| Formula | Symmetry | Theory | Remark | Result | measured |
|---|---|---|---|---|---|
| UBa<sub>2</sub>Cs<sub>2</sub>S<sub>6</sub> | C2/m, No. 12 | r²SCAN+rVV10 | - | computed minimum vertical gap between the valence and conduction bands 1.27 eV; computed band gap with SOC 1.10 eV | - |
| Cd2SnS4 | I-4 | HSE06 | - | computed minimum vertical gap between the valence and conduction bands 2.40 eV; computed band gap with SOC 2.37 eV; computed min. direct gap (incl. SOC) 2.37 eV | - |
| Ba<sub>3</sub>Lu<sub>2</sub>O<sub>5</sub>Te | No. 123 | HSE06 | - | computed minimum vertical gap between the valence and conduction bands 3.00 eV; computed band gap with SOC 2.72 eV; computed min. direct gap (incl. SOC) 2.72 eV | - |
| CsRbCdPb | No. 11 | HSE06 | - | computed minimum vertical gap between the valence and conduction bands 0.59 eV; computed band gap with SOC 0.48 eV; computed min. direct gap (incl. SOC) 0.72 eV | - |
| Bi(NO<sub>3</sub>)(SeO<sub>3</sub>) | No. 15 | HSE06 | - | computed minimum vertical gap between the valence and conduction bands 4.52 eV; computed band gap with SOC 4.16 eV; computed min. direct gap (incl. SOC) 4.33 eV | - |
| defect chalcopyrite HgAl2Se4 | I-4 | HSE06 | - | computed minimum vertical gap between the valence and conduction bands 2.41 eV; computed band gap with SOC 2.28 eV; computed min. direct gap (incl. SOC) 2.28 eV | - |
| lead chloride iodide | No. 62 | HSE06 | - | computed minimum vertical gap between the valence and conduction bands 3.59 eV; computed band gap with SOC 2.77 eV; computed min. direct gap (incl. SOC) 2.82 eV | - |
| TlWAsO<sub>6</sub> | No. 46 | HSE06 | - | computed minimum vertical gap between the valence and conduction bands 4.05 eV; computed band gap with SOC 3.67 eV; computed min. direct gap (incl. SOC) 4.00 eV | - |
| Cs<sub>2</sub>LiSrBr<sub>5</sub> | No. 36 | HSE06 | - | computed minimum vertical gap between the valence and conduction bands 5.50 eV; computed band gap with SOC 5.35 eV; computed min. direct gap (incl. SOC) 5.35 eV | - |
| Pb2Ge(SeO3)4 | P21/c | HSE06 | - | computed minimum vertical gap between the valence and conduction bands 4.85 eV; computed band gap with SOC 4.42 eV; computed min. direct gap (incl. SOC) 4.57 eV | Pb2Ge(SeO3)4 (monoclinic): band gap 4.1 eV |
| Na<sub>2</sub>OsBr<sub>6</sub> | No. 14 | HSE06 | - | computed minimum vertical gap between the valence and conduction bands 1.54 eV | - |
| huttonite (thorium silicate) | - | HSE06 | - | computed minimum vertical gap between the valence and conduction bands 7.03 eV; computed band gap with SOC 6.93 eV; computed min. direct gap (incl. SOC) 7.03 eV | - |
| Tl<sub>3</sub>NdDy<sub>2</sub>Te<sub>6</sub> | No. 12 | r²SCAN+rVV10 | 4f levels left out | computed minimum vertical gap between the valence and conduction bands 1.42 eV; computed band gap with SOC 0.60 eV; computed min. direct gap (incl. SOC) 1.20 eV | - |
| K2PuTiTe4 | P2/m | HSE06 | - | computed minimum vertical gap between the valence and conduction bands 1.38 eV | - |
| KAgHfF<sub>6</sub> | No. 149 | HSE06 | - | computed minimum vertical gap between the valence and conduction bands 5.38 eV; computed band gap with SOC 5.25 eV; computed min. direct gap (incl. SOC) 5.28 eV | - |
| SrCaMnWO<sub>6</sub> | No. 216 | HSE06 | - | computed minimum vertical gap between the valence and conduction bands 2.58 eV; computed band gap with SOC 2.53 eV | - |
| YPSe<sub>2</sub>S<sub>2</sub> | No. 2 | HSE06 | - | computed minimum vertical gap between the valence and conduction bands 2.24 eV; computed band gap with SOC 2.21 eV | - |
| ReCeBa<sub>2</sub>O<sub>6</sub> | C2/m, No. 12 | r²SCAN+U | - | computed minimum vertical gap between the valence and conduction bands 0.33 eV; computed band gap with SOC 0.29 eV | - |
| Na<sub>3</sub>LiPb<sub>3</sub>O<sub>8</sub> | No. 166 | r2SCAN | - | computed minimum vertical gap between the valence and conduction bands 1.25 eV; computed band gap with SOC 1.27 eV | - |
| NaMnPaN<sub>3</sub> | No. 12 | HSE06 | - | computed minimum vertical gap between the valence and conduction bands 1.52 eV; computed band gap with SOC 1.37 eV | - |
| TiO(IO3)2 | Cmc21 | HSE06 | - | computed minimum vertical gap between the valence and conduction bands 3.85 eV; computed band gap with SOC 3.76 eV; computed min. direct gap (incl. SOC) 3.76 eV | - |
| C<sub>7</sub>H<sub>13</sub>IO<sub>5</sub> | No. 5 | HSE06 | - | computed minimum vertical gap between the valence and conduction bands 5.01 eV; computed band gap with SOC 4.79 eV; computed min. direct gap (incl. SOC) 4.90 eV | - |
| Mg2Co3O8 | P63mc | HSE06 | - | computed minimum vertical gap between the valence and conduction bands 2.30 eV | - |
| Cu2SnTe3 | Cc | HSE06 | - | computed minimum vertical gap between the valence and conduction bands 0.32 eV; computed band gap with SOC 0.06 eV; computed min. direct gap (incl. SOC) 0.10 eV | - |
| Cs2TlCa2F7 | I4/mmm | HSE06 | - | computed minimum vertical gap between the valence and conduction bands 6.40 eV; computed band gap with SOC 6.05 eV; computed min. direct gap (incl. SOC) 6.05 eV | - |
| K<sub>2</sub>Mg<sub>3</sub>S<sub>4</sub> | No. 13 | r²SCAN+rVV10 | - | computed minimum vertical gap between the valence and conduction bands 3.90 eV | - |
| C<sub>13</sub>H<sub>12</sub>N<sub>4</sub>O<sub>2</sub>S<sub>2</sub> | No. 2 | HSE06 | - | computed minimum vertical gap between the valence and conduction bands 3.91 eV; computed band gap with SOC 3.91 eV | - |
| Cs<sub>2</sub>PbPdF<sub>6</sub> | No. 225 | r2SCAN | - | computed minimum vertical gap between the valence and conduction bands 1.84 eV; computed band gap with SOC 1.73 eV | - |
| LaPO4 | I41/amd | r2SCAN | - | computed minimum vertical gap between the valence and conduction bands 5.48 eV | LaPO4 (P21/c): optical gap 8.0 eV (host exciton creation energy near 10 K) |
| Ca<sub>3</sub>CePu<sub>2</sub>N<sub>6</sub> | No. 12 | HSE06 | - | computed minimum vertical gap between the valence and conduction bands 1.34 eV | - |
| CaMnOSe | Pca21 | HSE06 | - | computed minimum vertical gap between the valence and conduction bands 3.22 eV | - |
| RbSbBr<sub>6</sub> | No. 15 | r²SCAN+rVV10 | - | computed minimum vertical gap between the valence and conduction bands 1.36 eV; computed band gap with SOC 1.31 eV | - |